In experiments on Cr2Al (tetragonal MoSi2 type, I4/mmm), the ordered moment is 1.06 μB (for Cr, 298 K, powder neutron diffraction).
Q: What does hybrid DFT (HSE06) give for the Cr-Al compound Cr<sub>2</sub>Al [#164] (++− spin pattern)?
A: The density of states within about 0.4 eV of the Fermi level is 0.389 states/eV per atom and the largest spin moment on one atom is 0.000 μB.

Task: estimate the hybrid DFT (HSE06) result for ordered In<sub>0.625</sub>Ga<sub>0.375</sub>Bi [#12] (remark: doubtful).
Answer: density of states within about 0.4 eV of the Fermi level 0.518 states/eV per atom

Task: estimate the DFT-PBEsol result for Cu2GeTe3 [Cc].
Answer: density of states within about 0.4 eV of the Fermi level 0.248 states/eV per atom

Task: estimate the hybrid DFT (HSE06) result for the Pt-Ni-Ag-Ti compound Pt<sub>2</sub>NiAgTi<sub>8</sub> [#10].
Answer: density of states within about 0.4 eV of the Fermi level 0.805 states/eV per atom

Task: estimate the WC result for PbSnGe<sub>3</sub>Si [#8] (ordered Cm structure with 57% unlike-atom pairs).
Answer: density of states within about 0.4 eV of the Fermi level 0.085 states/eV per atom

Q: What does MS2 give for W3GaC2 [P63/mmc] (at 16 GPa)?
A: The density of states within about 0.4 eV of the Fermi level is 0.582 states/eV per atom.

Task: estimate the TPSS result for NbGeC<sub>2</sub> [#156] (using the NbSiC<sub>2</sub> cell parameters).
Answer: density of states within about 0.4 eV of the Fermi level 0.318 states/eV per atom

Q: What does LAK give for AlGa<sub>5</sub>N<sub>3</sub>As<sub>3</sub> [#156]?
A: The density of states within about 0.4 eV of the Fermi level is 0.084 states/eV per atom.

Q: What does PBEsol+SOC give for AgCu2GaS4 [Pmn21] (-3% uniaxial strain along [001], other dimensions held)?
A: The density of states within about 0.4 eV of the Fermi level is 0.654 states/eV per atom.

Q: What does DFT (r2SCAN) give for Ni<sub>2</sub>SbAsO<sub>8</sub> [#44]?
A: The density of states within about 0.4 eV of the Fermi level is 0.122 states/eV per atom, the spin polarisation near the Fermi level is 88.04 % and the largest spin moment on one atom is 1.046 μB.

Q: What does DFT-PBEsol give for WCo4NiSi9 [R3m] (-1.2% uniaxial strain along [1-100])?
A: The density of states within about 0.4 eV of the Fermi level is 0.335 states/eV per atom, the energy relative to the unstrained cell is 1.438 meV/atom and the uniaxial stress, positive in tension is -2.815 GPa.

Task: estimate the DFT-PBEsol result for the Ti-W-Al-Cu compound Ti<sub>2</sub>W<sub>10</sub>Al<sub>3</sub>Cu [#42] ((001)-plane biaxial strain: +4.5%).
Answer: density of states within about 0.4 eV of the Fermi level 0.793 states/eV per atom, energy relative to the unstrained cell 86.89 meV/atom and mean in-plane stress, positive in tension 18.93 GPa